## zinc silicon nitride (ZnSiN2) (R-3m), strained +5.4% in shear between [0001] and [11-20]
r²SCAN results
directional harmonic mean hole mass ⟨1/m_h*⟩⁻¹: 0.655 m0
strain energy per atom: 5.369 meV per atom
τ_shear: 3.673 GPa

## zinc-blende mercury(II) selenide
LDA results
volume: 28.1 Å³ per atom
measured: volume = 28.07 Å³/atom (diffraction)

## tungsten niobium rhenium sulfide WNb2ReS8 (Pmm2), ε_biax = -3% in the (001) plane
rev-vdW-DF2 results
electronic DOS in a window of about ±0.4 eV centered on the Fermi energy: 0.281 states/eV per atom
strain energy per atom: 16.66 meV per atom
mean in-plane stress (negative in compression): -4.992 GPa

## hafnium tungsten nitride HfWN2 (P-6m2)
r²SCAN results
enthalpy of formation: -0.95 eV atom⁻¹

## GeSn2S3Se3 (Cm), lattice parameters set to ZrSn2S3Se3 values
r2SCAN+rVV10 results
directional harmonic mean hole mass ⟨1/m_h*⟩⁻¹: 1.249 m0

## hafnium platinum selenide HfPtSe4 (P2/m)
PBE+D3(BJ) results
volume: 22.4 Å³ per atom

## potassium lithium tantalum oxide KLiTa2O6 (R32)
MACE-MPA-0 (machine-learned potential) results
remark: without LO-TO splitting
highest Γ-point phonon frequency: 907 cm^-1

## ruthenium iridium nickel silicide RuIr2NiSi8 (Cm)
PET-OMat-S (machine-learned potential) results
Voigt–Reuss–Hill shear modulus: 38.71 GPa
VRH-averaged elastic modulus E: 107.8 GPa
VRH Poisson's ratio: 0.393
v_L (polycrystal): 5.559 km s⁻¹
transverse sound velocity v_t of the polycrystalline aggregate: 2.335 km s⁻¹
Θ_D (elastic): 318.9 K

## rhombohedral Sb (R-3m), -2.4% uniaxial strain along [0001]
GGA-PBE results
unit cell dimension a: 4.389 Å
D_calc: 6.507 g/cm^3
average nearest-neighbor distance ⟨d_NN⟩: 2.949 Å
minimum first-shell distance around Sb: 2.949 Å
maximum distance from Sb to its first-shell neighbors: 2.949 Å
average strain perpendicular to the loading direction: 0.465 %
measured: unstrained Sb (alpha (grey), rhombohedral, R-3m): density = 6.68 g/cm³ (298 K); unstrained Sb (trigonal, R-3m): a = 4.307, c = 11.273 Å

## In2AsSb (P-4m2)
GGA-PBEsol results
enthalpy of formation: -0.12 eV atom⁻¹

## InGa2Al3N6 (Cm)
GGA-PBE results
unit cell dimension a: 11.92 Å
cell parameter along the b axis: 3.222 Å
c lattice constant: 7.662 Å
D_calc: 4.900 g/cm^3
average nearest-neighbor distance ⟨d_NN⟩: 1.938 Å
conventional-cell β: 105.0 °

## potassium osmium sulfide KOs2S6 (Fd-3m), 8 GPa
GGA-PBE results
calculated E_gap: 0.00 eV

## Zn5S4Te (I-4m2)
vdW-DF-cx results
directional harmonic mean hole mass ⟨1/m_h*⟩⁻¹: 0.454 m0

## rock-salt NaCl (Fm-3m)
r²SCAN results
T_m: 1040 K
measured: melting point = 1074 K (NaCl type)

## platinum palladium silicide PtPdSi (F-43m)
PW91 results
enthalpy of formation: -0.65 eV atom⁻¹

## BiSbO4 (Cmmm), +2.4% uniaxial strain along [001], other dimensions held
PBE+D3 results
strain energy per atom: 6.857 meV per atom
uniaxial stress (tension positive): 5.998 GPa